Formula	Space group	System	Theory	Result	expt.
PCl3 (phosphorus trichloride)	P63	-	GLLB-SC	calculated band gap 6.60 eV	-
CsLiSe	P42/mmc	-	hybrid DFT (HSE06)	atomic volume 38.8 Å³/atom	-
MnCdTe2	P-4m2	-	hybrid DFT (HSE06)	net magnetic moment μ 1.25 μ_B/atom	-
In2Ga2TeSe5	Cm	-	HSE06+D3(BJ)	atomic volume 25.5 Å³/atom	-
PbIrF6	R-3	-	DFT-PBEsol	density of states N(E) averaged over approximately E_F ± 0.2 eV 0.871 states/eV per atom; spin polarization around the Fermi energy -94.09 %; Voigt–Reuss–Hill shear modulus 8.22 GPa; aggregate Young's modulus Y (VRH) 20.12 GPa; second-order elastic constant C11 19.11 GPa; second-order elastic constant C12 2.13 GPa	-
Al2SiS	I-42d	-	hybrid DFT (HSE06)	calculated smallest valence-to-conduction band gap at the same k-point 2.177 eV	-
Zn3CoN	P4/mmm	-	hybrid DFT (HSE06)	max. atomic spin moment m_s 1.276 μB	-
MgRuGa	Pmmm	-	DFT (r2SCAN)	cell parameter a 2.950 Å; lattice parameter b 4.024 Å; c-axis lattice parameter 4.563 Å; density 5.982 g/cm3; mean NN distance 2.569 Å; minimum distance from Ru to its nearest neighbors 2.495 Å	-
NbMo3S2Se6	P3m1	-	r²SCAN+D3(BJ)	density of states N(E) averaged over approximately E_F ± 0.4 eV 0.207 states/eV per atom	-
K4ZnSb2	R-3m	-	r²SCAN+SOC	formation energy from the elements -0.57 eV/atom	-
Ag2VPO6	C2/m	at 2 GPa	DFT (r2SCAN)	atomic volume 11.9 Å³/atom	Ag2VPO6 (C2/m) at ambient pressure: volume = 12.33 Å³/atom (diffraction)
KPt2P2	I4/mmm	-	PET-MAD-S 1.6 (machine-learned potential)	Voigt–Reuss–Hill shear modulus 15.08 GPa; aggregate Young's modulus Y (VRH) 39.73 GPa; second-order elastic constant C11 105.9 GPa; second-order elastic constant C12 8.19 GPa; second-order elastic constant C13 18.72 GPa; second-order elastic constant C33 43.62 GPa	-